DFT results

At the PBEsol level, tetragonal Na2Ti2Sb2O [I4/mmm] shows a lattice parameter along the a axis of 4.095 Å and a unit-cell edge length c of 16.68 Å. Experimentally, Na2Ti2Sb2O (I4/mmm) has a = 4.144, c = 16.561 Å.
At the PBE level, a (110) slab of tetragonal Nb4PBr [P4mm] (9.5 Å thick film) shows a nearest-neighbor distance averaged over all atoms of 2.597 Å, a distance between the top and bottom atomic planes of the slab of 8.481 Å and a shortest nearest-neighbor distance of 2.423 Å.